Simulation summary

compound; symmetry; system; functional; remark; result; experiment
cubic spinel Zn2GeO4; Fd-3m; -; r2SCAN; -; V/N 10.3 Å³/atom; Zn2GeO4 (R-3): volume = 13.41 Å³/atom (diffraction)
Ca2CoO3; P-3m1, no. 164; lattice fixed to that of Ca2MnO3; PBEsol; -; "DOS within ~0.2 eV of E_F 0.768 states/eV per atom; spin polarisation of the electronic states near the Fermi level -100 %; largest on-site spin moment 2.557 μB"; -
HfTi3Mo2Pt2; I4mm, no. 107; (110)-plane biaxial strain: -1.2%; PET-OMat-S (machine-learned potential); without LO-TO splitting; ω_max(Γ) 287 cm-1; -
SnCu; R-3m, no. 166; -; r2SCAN; -; "density 8.117 g cm⁻³; ⟨d_NN⟩ 2.747 Å; unit cell dimension a 3.298 Å; unit-cell parameter c 11.88 Å; smallest separation between any tin atom and another atom 2.747 Å"; -
Tl2Ga2AlSb5; R3m, no. 160; -; PBEsol; -; lowest zone-centre optic mode frequency (negative when imaginary) 19.89 cm-1; -
PtAu3; P4/mmm, no. 123; -; r2SCAN; -; "C13 171.8 GPa; C33 194.1 GPa; C44 42.41 GPa; VRH Poisson's ratio 0.433; polycrystalline P-wave velocity 3.316 km/s; polycrystalline transverse sound velocity 1.142 km/s"; -
Sr2Mn3As2O2; I-4m2, no. 119; lattice fixed to that of Ba2Mn3As2O2; r2SCAN; -; magnetic moment 0.53 Bohr magnetons per atom; -
Ag2ZnSnS4; I-42m; +0.5% biaxial strain in the (001) plane; WC; -; "E_strained − E_unstrained 0.184 meV per atom; direction-averaged in-plane stress σ_ip (positive for tension) 0.262 GPa"; -
BiSbO4; I41/a, no. 88; -; PET-MAD-S 1.6 (machine-learned potential); -; lowest zone-centre optic mode frequency (negative when imaginary) 68.56 cm-1; -
NaZnSH; R-3m; on the lattice of NaZnSeH; rev-vdW-DF2; -; computed band gap E_g 1.84 eV; -
CsAuS; Cmcm, no. 63; -; r²SCAN0; -; computed minimum direct band gap 3.889 eV; -
KCaSb; P4/nmm; -; AM05; -; V/N 38.4 Å³/atom; -
ordered Hg0.25Mg0.75S; R3m, no. 160; -; HSE06; -; computed minimum direct band gap 2.243 eV; -
CsO3Cl; R3m, no. 160; -; PBEsol; -; computed band gap E_g 5.23 eV; -
Cd3Zn3S5Se; P3m1, no. 156; lattice fixed to that of Mg3Zn3S5Se; r2SCAN; -; "lowest zone-centre optic mode frequency (negative when imaginary) 22.10 cm-1; mean clamped-ion dielectric constant 5.622; long-wavelength refractive index n_∞ averaged over polarisation directions 2.371"; -
CsAgTe; P-6m2; -; HSE06; -; enthalpy of formation -0.79 eV per atom; -
Ca2ScTaO6; Fm-3m, no. 225; -; r2SCAN; -; largest normal-mode wavenumber at the simulation cell's Brillouin-zone center 919.4 cm-1; -
Nb2Al3; P4/m, no. 83; -; HSE06; -; enthalpy of formation -0.41 eV per atom; -
Sr2Pd; I4/mcm, no. 140; -; LDA; -; DOS within ~0.2 eV of E_F 0.482 states/eV per atom; -
TiPdGe; F-43m; -; vdW-DF2; -; lowest zone-centre optic mode frequency (negative when imaginary) 172.8 cm-1; -
Mg3Zn3S5Se; P3m1; -; LDA; doubtful: it includes the strain energy of another functional's geometry; enthalpy of formation -1.15 eV per atom; -
Ag4Hg; Immm, no. 71; -; HSE06; -; computed band gap E_g 0.00 eV; -
KLi2Sb; Pmmn, no. 59; -; PBEsol; -; bulk modulus 18 GPa; -
ZrTiGe2O8; Immm, no. 71; at p = 5 GPa; PET-OMat-S (machine-learned potential); -; lowest zone-centre optic mode frequency (negative when imaginary) 18.97 cm-1; -
Heusler NbRu2Al; -; uniaxial strain ε = +0.5% along [111]; PBEsol; without LO-TO splitting; ω_max(Γ) 308 cm-1; -
ScNb2Si; P4/mmm, no. 123; lattice fixed to that of ScNb2Al; LAK; doubtful; average band velocity magnitude at E_F 3.094 10⁵ m/s; -
AlB3N4; P-4m2, no. 115; (001)-plane biaxial strain: +1.2%; SG4; -; V/N 7.0 Å³/atom; -
1T-HfSe2; P-3m1; -; HSE06; -; computed minimum direct band gap 2.249 eV; smallest direct gap = 2.02 eV (1T, reflectivity)
CaHfO3; R-3; -; vdW-DF-cx; -; V/N 13.4 Å³/atom; -
BaCuYSe3; P21/m, no. 11; -; PET-MAD-S 1.6 (machine-learned potential); -; enthalpy of formation -1.84 eV per atom; -
Mg3Zn5S5Se3; P3m1, no. 156; -; PET-OMat-S+D3(BJ) (machine-learned potential); -; enthalpy of formation -1.02 eV per atom; -
TaNiSi; P-6m2, no. 187; -; r²SCAN+rVV10; doubtful: it includes the strain energy of another functional's geometry; enthalpy of formation -0.54 eV per atom; -